SrZrN2 (space group R-3m) was studied in DD-r²SCANH with spin-orbit coupling, where its theoretical energy band gap equals 1.2 eV.

Cs₆InGaNb₈W₈O₄₈ (space group P1) was studied in r²SCAN+U, where its theoretical energy band gap equals 2.6 eV.

Within DFT (r2SCAN), Hf₂TaW₃ intermetallic (space group P3̄m1) is found to have a theoretical energy band gap of 0.0 eV.

Bi₂Pt₃Te₄ (bismuth platinum telluride) (space group P3̄m1) was studied in r²SCAN+D4, where its theoretical energy band gap equals 0.0 eV.

CaCdO₂ (calcium cadmium oxide) (space group I4₁/amd) was studied in hybrid DFT (HSE06), where its theoretical energy band gap equals 2.5 eV. In the lab, Cd0.5Ca0.5O (alloy, Fm-3m) shows an optical gap of 2.83 eV.

Ti₈Ga₂C₄Bi₃ (space group R3) was studied in DFT (r2SCAN), where its theoretical energy band gap equals 0.0 eV.

Within DFT (r2SCAN), Zr₅CN₄ (space group P6₃/mmc) is found to have a theoretical energy band gap of 0.0 eV.

Within PBE0, EuLu₆ZrMo₁₂O₄₈ (space group P1) is found to have a theoretical energy band gap of 1.9 eV.

Within hybrid DFT (HSE06), AlSbO4 (space group Cmmm) is found to have a theoretical energy band gap of 3.8 eV.

LiBeSb (lithium beryllium antimonide) (space group F4̄3m) (start: r²SCAN) was studied in GW (G0W0@r²SCAN), where its theoretical energy band gap equals 1.7 eV.

Within hybrid DFT (HSE06), CsBiTe₂ (cesium bismuth telluride) (space group C2/c) is found to have a theoretical energy band gap of 1.7 eV.

InAl3P4 (space group I-42m) was studied in evGW0, where its theoretical energy band gap equals 2.7 eV.

Na₂La₂Hf₅Be₁₁ intermetallic (space group R3̄m) was studied in r²SCAN+rVV10, where its theoretical energy band gap equals 0.0 eV.

Si₂SeS₃ (space group C2/c) was studied in DFT (r2SCAN), where its theoretical energy band gap equals 1.9 eV.

Rb2Cu2TeS (space group Pmma) was studied in HSE06+D3, where its theoretical energy band gap equals 1.8 eV.

Within DFT (r2SCAN), Ag₆HgAl₆O₁₃ (silver mercury aluminum oxide) (space group R3̄) is found to have a theoretical energy band gap of 1.4 eV.

Ca₇Zn₁₆GeSb₁₆ (space group C2/m) was studied in HSEsol, where its theoretical energy band gap equals 0.6 eV.

InAl₄N₅ (indium aluminum nitride) (space group Cmc2₁) was studied in hybrid DFT (HSE06), where its theoretical energy band gap equals 4.1 eV. In the lab, Al0.8In0.2N (alloy, P63mc) shows a band gap of 4.24 eV (film, along c, 300 K, spectroscopic ellipsometry).

Within hybrid DFT (HSE06), GeW₂Se₄S (space group P3m1) is found to have a theoretical energy band gap of 1.6 eV.

Within DD-RSH-CAM with spin-orbit coupling, CdPt₃O₆ (cadmium platinum oxide) (space group Cmmm) is found to have a theoretical energy band gap of 1.2 eV.

Within hybrid DFT (HSE06), Y₄MgS₇ (yttrium magnesium sulfide) (space group C2/m) is found to have a theoretical energy band gap of 1.8 eV.

Within DFT (PBEsol), KTbGeSeS₃ (space group P2₁2₁2₁) (remark: 4f levels left out) is found to have a theoretical energy band gap of 2.1 eV.

Mg2ZnP2 (space group I-42d) was studied in HSE06 with spin-orbit coupling, where its theoretical energy band gap equals 1.9 eV.

Within r²SCAN+rVV10, CdSnAs2 (space group P2/m) is found to have a theoretical energy band gap of 0.2 eV. Experiment gives CdSnAs2 (chalcopyrite, I-42d) a band gap of 0.26 eV (0 K).

Within DFT (r2SCAN), NiGe₂O₆ (space group Pnma) is found to have a theoretical energy band gap of 1.0 eV.

GaAlO₂ (gallium aluminum oxide) (space group R3̄m) was studied in hybrid DFT (HSE06), where its theoretical energy band gap equals 0.0 eV.

Within hybrid DFT (HSE06), V2O5 (space group Pnnm) is found to have a theoretical energy band gap of 2.5 eV. Experimentally, V2O5 (Pmmn) has a band gap of 2.17 eV (n-type, bulk oxide).

Within hybrid DFT (HSE06), KTl₃Zn₂B₄O₁₀ (space group P1) is found to have a theoretical energy band gap of 4.0 eV.

Within DD-r²SCANH with spin-orbit coupling, CuGaSiTe₄ (space group I4̄) is found to have a theoretical energy band gap of 1.2 eV.

Within DFT-LDA, Li₅Au₄ intermetallic (space group P3̄m1) is found to have a theoretical energy band gap of 0.0 eV.

Within DD-r²SCANH with spin-orbit coupling, HgMoTe₂ (mercury molybdenum telluride) (space group P6₃/mmc) is found to have a theoretical energy band gap of 1.0 eV.

Mg3Hg2Be5F20 (space group Fddd) was studied in hybrid DFT (HSE06), where its theoretical energy band gap equals 6.0 eV.